Computed values

## SrPdGe3 (space group Fmm2)
HSE06 hybrid DFT results
atomic volume: 20.6 Å³ per atom

## Zn₂Cd₃Se₂Te₃ (space group R3m), (0001) in-plane biaxial strain of -0.75%
HSE06 hybrid DFT results
atomic volume: 29.9 Å³ per atom

## Sr2CaPbS4 (space group P2/m)
r2SCAN meta-GGA results
atomic volume: 26.3 Å³ per atom

## Ga₃In₃S₃TeSe₂ (space group P31m)
vdW-DF3-opt1 results
atomic volume: 26.1 Å³ per atom

## NaK₂RbBr₄ (space group P2/m), (001) in-plane biaxial strain of +3%
rev-vdW-DF2 results
atomic volume: 36.3 Å³ per atom

## Na₃SbS₄ (sodium thioantimonate) (space group P4̄3m)
HSE06 hybrid DFT results
atomic volume: 28.9 Å³ per atom
expt.: Na3SbS4 (P-421c): volume = 23.39 Å³/atom (diffraction)

## CaSr₂SbBr₃ (space group P4/mmm)
PET-OMAD-S (machine-learned potential) results
atomic volume: 34.9 Å³ per atom

## GaHg₂CsSe₄ (space group I222)
DFT (PBEsol) results
atomic volume: 31.4 Å³ per atom

## S (sulfur) (space group Cmme)
PET-OMAD-S+D3(BJ) (machine-learned potential) results
atomic volume: 20.6 Å³ per atom
expt.: S (Fddd): volume = 25.76 Å³/atom (298 K, diffraction)

## Pt₂Ta (space group Immm), external pressure of 3 GPa
DFT (PBEsol) results
atomic volume: 15.4 Å³ per atom
expt.: Pt2Ta (Cmcm) at ambient pressure: volume = 15.90 Å³/atom (diffraction)

## Al₅P₃Se₃ (space group Pmm2)
r2SCAN meta-GGA results
atomic volume: 22.5 Å³ per atom

## MgCu2GeTe4 (space group I-42m)
HSE06 hybrid DFT results
atomic volume: 28.6 Å³ per atom

## CoHf₄Si (space group I422)
MACE-MPA-0 (machine-learned potential) results
atomic volume: 18.2 Å³ per atom

## ZrPS (space group P4/nmm)
SG4 results
atomic volume: 16.3 Å³ per atom

## AlB₂N₃ (space group Imm2), (010) in-plane biaxial strain of -1%
PET-MAD-S 1.6+D3(BJ) (machine-learned potential) results
atomic volume: 7.1 Å³ per atom

## SrBa₂As₂ (space group P3̄m1)
HSE12 results
atomic volume: 36.3 Å³ per atom

## CdB2O4 (space group Cccm)
HSE06 hybrid DFT results
atomic volume: 9.4 Å³ per atom

## AlCdAsTe (space group R3m)
DFT-LDA results
atomic volume: 27.0 Å³ per atom

## AgNb₂Ta₃ (space group P4/mmm)
r²SCAN+SOC results
atomic volume: 17.9 Å³ per atom

## Al₄AgSi (space group I4₁/amd)
SevenNet-0 (machine-learned potential) results
atomic volume: 18.4 Å³ per atom

## SnMg₄SiO₈ (space group P3m1)
rigid-ion Morse (force field) results
atomic volume: 11.7 Å³ per atom

## HgMgTeSe (space group Pmm2)
r2SCAN meta-GGA results
atomic volume: 31.1 Å³ per atom

## Tl₂Pt₃Sr (space group P6/mmm)
r2SCAN meta-GGA results
atomic volume: 21.7 Å³ per atom

## YLi₃As₂ (space group P3̄m1)
LC-ωPBE results
atomic volume: 17.0 Å³ per atom

## LaKO₂ (space group P6₃/mmc)
MACE-MPA-0 (machine-learned potential) results
atomic volume: 19.2 Å³ per atom
expt.: LaKO2 (R-3m): volume = 18.49 Å³/atom (diffraction)

## PbSrP (space group P4/nmm)
r2SCAN meta-GGA results
atomic volume: 30.2 Å³ per atom

## AlGa₂P₂Sb (space group I4̄m2)
PET-OMat-S (machine-learned potential) results
atomic volume: 23.6 Å³ per atom

## Ga₃Zn₃PdAg₂Sr₃ (space group Cm)
PET-MAD-S 1.6 (machine-learned potential) results
atomic volume: 23.4 Å³ per atom

## Al₂InSc₂N₅ (space group R3̄m), external pressure of 12 GPa
r2SCAN meta-GGA results
atomic volume: 9.9 Å³ per atom

## PbIrZrLi (space group F4̄3m)
DFT (PBEsol) results
atomic volume: 17.2 Å³ per atom

## GaAlCdSe₃Te (space group P1), (100) in-plane biaxial strain of -1.5%
DFT-LDA results
atomic volume: 25.7 Å³ per atom

## AgNaS (space group Cmme)
PBEsol+D3(BJ) results
atomic volume: 22.1 Å³ per atom